Q: What does HSE06 give for MgCr3VS8 (No. 160)?
A: The largest spin moment on one atom is 3.018 μB.

Q: What does TM give for NiAg (No. 51) (FM state)?
A: The density of states within about 0.4 eV of the Fermi level is 1.254 states/eV per atom, the spin polarisation near the Fermi level is -38.56 % and the largest spin moment on one atom is 0.346 μB.

Q: What does r2SCAN+D3(BJ) give for C7H8N4Te (No. 4) (biaxially strained by -2% in the (010) plane)?
A: The hole mass (harmonic mean over directions) is 3.257 m_e.

Q: What does PBE0-1/3 give for CrSi2 (Fddd)?
A: The theoretical smallest direct gap is 2.242 eV and the median energy of the optical transitions is 5.336 eV.
Experiment gives CrSi2 (P6222) a smallest direct gap of 0.67 eV (optical absorption).

Task: estimate the TM result for Fe2Mn (No. 164).
Answer: magnetic moment 1.73 μB/atom

Task: estimate the PET-OMat-S (machine-learned potential) result for ordered In0.75Al0.25As0.5Sb0.5 (No. 38).
Answer: volume 31.3 Å³/atom

Q: What does r²SCAN give for cubic pyrochlore Ca2Ta2O7 (uniaxial strain ∥ [111]: +1.6%, transverse dimensions constant)?
A: The theoretical band gap is 2.68 eV.

Task: estimate the r²SCAN result for Mg3Ga2O6 (No. 160).
Answer: hole mass (harmonic mean over directions) 2.626 m_e

Task: estimate the r2SCAN+D3(BJ) result for Hf2WS2Se4 (No. 8).
Answer: theoretical band gap 0.00 eV

Q: What does SevenNet-0 (machine-learned potential) give for Mg2YbWO6 (No. 146)?
A: The volume is 11.6 Å³/atom.

Task: estimate the r2SCAN+D4 result for Yb4Bi2O (I4/mmm) (remark: doubtful: it includes the strain energy of another functional's geometry).
Answer: formation energy -1.94 eV/atom

Task: estimate the LDA result for Ti3MoZn2 (No. 65).
Answer: theoretical band gap 0.00 eV

Q: What does rev-vdW-DF2 give for InGaAlTe3 (No. 8) (biaxially strained by +1.6% in the (001) plane)?
A: The volume is 33.4 Å³/atom.

Task: estimate the HSE06 result for Rh2CoPtAl4 (No. 166) (biaxially strained by -2% in the (0001) plane).
Answer: density of states within about 0.2 eV of the Fermi level 0.139 states/eV per atom, spin polarisation near the Fermi level 26.42 % and largest spin moment on one atom 1.636 μB

Task: estimate the HSE06 result for MgCd2SnS4 (No. 44).
Answer: onset of strong absorption (10 per μm) 2.447 eV, reflectance at 589 nm 24.05 %, refractive index at 589 nm 2.889, extinction coefficient at 589 nm 0.301, refractive index at 193 nm 1.787 and extinction coefficient at 193 nm 1.660

Q: What does HSE06 give for Pd2ZrPb3 (No. 42)?
A: The formation energy is -0.31 eV/atom.

Task: estimate the r2SCAN+rVV10 result for ScAg5As (No. 123).
Answer: formation energy 0.04 eV/atom

Q: What does PET-OMat-S (machine-learned potential) give for ordered Cd0.5Mg0.5Se0.875Te0.125 (No. 25)?
A: The volume is 29.2 Å³/atom.

Q: What does PBEsol give for AgAuN2O6 (No. 3) (under 8 GPa)?
A: The theoretical smallest direct gap is 1.038 eV.

Q: What does SCAN give for Rb2PtF6 (No. 164) (remark: doubtful)?
A: The hole mass (harmonic mean over directions) is 5.849 m_e.

Task: estimate the SOGGA result for Pb7SnSe8 (No. 225) (lattice parameters set to Pb7SnS8 values).
Answer: longitudinal speed of sound in a polycrystal 3.821 km/s, transverse speed of sound in a polycrystal 1.994 km/s and elastic Debye temperature 226.9 K

Task: estimate the MS-B86bl result for chalcopyrite CdSnP2 (No. 122) (biaxially strained by -1.5% in the (001) plane).
Answer: theoretical smallest direct gap 0.801 eV
In experiments on unstrained CdSnP2 (I-42d), the band gap is 1.16 eV (300 K, reflectance spectra).

Task: estimate the PBEsol result for MnRuCoGa (No. 160) (remark: doubtful).
Answer: density 9.684 g/cm³, mean distance to the nearest neighbour 2.492 Å, lattice constant a 4.096 Å, lattice constant c 10.08 Å and mean distance from the Co site to its 8 nearest neighbours 2.512 Å

Q: What does HSE06 give for Zr6WSb2 (No. 189)?
A: The volume is 21.9 Å³/atom.

Task: estimate the vdW-DF2 result for Lu (No. 194) (under uniaxial strain of +1.5% in the [11-20] direction).
Answer: density of states within about 0.2 eV of the Fermi level 1.786 states/eV per atom, mean Fermi velocity 2.839 10⁵ m/s, energy relative to the unstrained cell 1.471 meV/atom and uniaxial stress, positive in tension 1.087 GPa

Q: What does PBEsol give for Fe3Ni (No. 10)?
A: The formation energy is 0.04 eV/atom.

Q: What does MS2 give for delafossite AgGaO2 (No. 166)?
A: The electron effective mass is 0.33 m_e.

Task: estimate the DD-RSH-CAM result for C2H8ClNOGe (No. 2) (under 1.5 GPa).
Answer: theoretical band gap 7.66 eV

Task: estimate the PBEsol result for TiFe2Ga (Fm-3m) (-1.5% biaxial strain in the (001) plane).
Answer: volume 11.7 Å³/atom
As measured, unstrained TiFe2Ga (Fm-3m) has a volume of 12.54 Å³/atom (diffraction).

Task: estimate the SOGGA11 result for RbCuC2 (No. 123) (remark: doubtful: it relaxed to a cell whose proportions differ from the given one's by over 8%).
Answer: shear modulus (Hill average) 10.75 GPa, Young's modulus (Hill average) 27.51 GPa, elastic constant C11 20.88 GPa, elastic constant C12 5.20 GPa and elastic constant C13 0.37 GPa

Q: What does PET-OMat-S (machine-learned potential) give for SrAg2AuGa4 (I4/mmm) (+2.4% uniaxial strain along [001]) (remark: doubtful: it relaxed to a cell whose proportions differ from the given one's by over 8%)?
A: The energy relative to the unstrained cell is 1.370 meV/atom and the uniaxial stress, positive in tension is 0.720 GPa.

Q: What does SevenNet-l3i5+D3(BJ) (machine-learned potential) give for CsZnIrCl6 (No. 149) (remark: without LO-TO splitting)?
A: The highest zone-center phonon is 330 cm-1.